How well do first-principles methods describe LiGaMo2O8 (P-1)?

Volume
- measured: 12.93 Å³/atom (293 K, diffraction)
- calculated, DFT (r2SCAN): 13.02 Å³/atom
- calculated, DFT (PBEsol): 12.93 Å³/atom
- calculated, PET-MAD-S 1.6 (machine-learned potential): 12.95 Å³/atom
- calculated, r2SCAN+rVV10: 12.67 Å³/atom